First-principles data

Calculations on MgB<sub>2</sub>H<sub>8</sub> [P4<sub>2</sub>nm] (ε<sub>biax</sub> = -1% in the (100) plane) with r2SCAN yield a lattice constant c of 5.526 Å, a density of 0.973 g/cm³, a mean distance to the nearest neighbour of 1.287 Å, a shortest distance from B to its first shell of neighbours of 1.205 Å, a longest distance from B to its first shell of neighbours of 1.220 Å and a strain normal to the (100) plane of 1.177 %. Experimentally, unstrained MgB2H8 (δ, P42nm) has a = 5.436, c = 6.147 Å and a density of 0.987 g/cm³.
Calculations on InGa<sub>3</sub>P<sub>3</sub>As [Amm2] with MACE-MPA-0 (machine-learned potential) yield a volume of 23.0 Å³ per atom.
Calculations on LaH2Cl [P6/mmm] with PBEsol yield a lowest optical phonon at the zone centre (negative if imaginary) of -68.57 cm⁻¹.
Calculations on MnZnSb<sub>2</sub>O<sub>7</sub> [C2] (uniaxial strain ε = +1.6% along [010]) with PBEsol+U yield a magnetic moment of 0.45 μB per atom.
With rev-vdW-DF2, we obtain for Bi<sub>2</sub>FeAlO<sub>6</sub> [Pmm2] (remark: not the ground state) a volume of 12.8 Å³ per atom.
With MACE-MPA-0 (machine-learned potential), we obtain for InGaPSb [R3m] (on the lattice of InGaAsSb) (remark: without LO-TO splitting) a highest zone-center phonon of 294 cm⁻¹.
Calculations on YIn4N5 [I4/mmm] with LDA yield a density of states within about 0.2 eV of the Fermi level of 0.130 states/eV per atom.
Calculations on GaAl<sub>2</sub>PAs<sub>2</sub> [Cm] (ε<sub>biax</sub> = -2.25% in the (001) plane) with GFN1-xTB (tight binding) yield a volume of 21.5 Å³ per atom.
Calculations on GaAlAsSb [P3m1] (ε<sub>biax</sub> = +1% in the (0001) plane) with PET-OMAD-S (machine-learned potential) yield a lowest optical phonon at the zone centre (negative if imaginary) of 51.84 cm⁻¹.
Calculations on alpha-CsPbBr<sub>3</sub> with PBE0@PBE yield a calculated smallest direct gap of 2.879 eV.
Calculations on Pb<sub>2</sub>ZrNbO<sub>6</sub> [P4/mmm] (uniaxial strain ε = -1.5% along [110]) with PBE yield a calculated band gap of 0.00 eV.
With HSE06, we obtain for ordered Ge<sub>0.5</sub>Si<sub>0.5</sub>S<sub>2</sub> [I-4] (uniaxial strain ε = +1.2% along [110]) a calculated smallest direct gap of 3.701 eV.
With LDA, we obtain for Ag2CuSn [P21/m] a formation energy of 0.01 eV per atom.
With PBE, we obtain for CoNiSi<sub>2</sub> [Pmn2<sub>1</sub>] (ε<sub>biax</sub> = -1% in the (100) plane) a volume of 11.9 Å³ per atom.
With PBEsol, we obtain for CdTa<sub>2</sub>O<sub>6</sub> [P4<sub>2</sub>/mnm] a volume of 12.4 Å³ per atom.
Calculations on Co2PtNi [Cmmm] with LDA yield a magnetic moment of 1.12 μB per atom.
With rigid-ion Morse (force field), we obtain for ordered Mg<sub>0.5</sub>Zn<sub>0.5</sub>O [P3m1] (uniaxial strain ε = -2.4% along [11-20]) a volume of 11.8 Å³ per atom.
With PBEsol, we obtain for ordered Cd<sub>0.5</sub>Hg<sub>0.5</sub>Se [R3m] a volume of 28.5 Å³ per atom.
Calculations on MnCoPb [F-43m] (at the lattice parameters of MnCoSb) with PBEsol yield a density of states within about 0.2 eV of the Fermi level of 0.844 states/eV per atom, a mean Fermi velocity of 2.952 10⁵ m/s, a spin polarisation near the Fermi level of -57.44 % and a largest spin moment on one atom of 3.197 μB.
With PBEsol, we obtain for K<sub>2</sub>S<sub>2</sub>O<sub>4</sub>ClF [Pm] ([100] axis strained by -3%, remaining dimensions unchanged) a mean distance to the nearest neighbour of 1.884 Å, a shortest distance from Cl to its first shell of neighbours of 2.503 Å and a longest distance from Cl to its first shell of neighbours of 2.529 Å.
With r2SCAN, we obtain for Co<sub>2</sub>AgCu [P-6m2] a volume of 12.9 Å³ per atom.
Calculations on InScO3 [Pm-3m] with PBE yield a bulk modulus of 124 GPa.
Calculations on B2 RuAl (ε<sub>biax</sub> = +1.5% in the (111) plane) with TPSS yield a calculated band gap of 0.00 eV. As measured, unstrained RuAl (Pm-3m) has a band gap of 0 eV (metallic, no gap).
With LDA, we obtain for CdSnO<sub>3</sub> [C2/m] a volume of 13.5 Å³ per atom.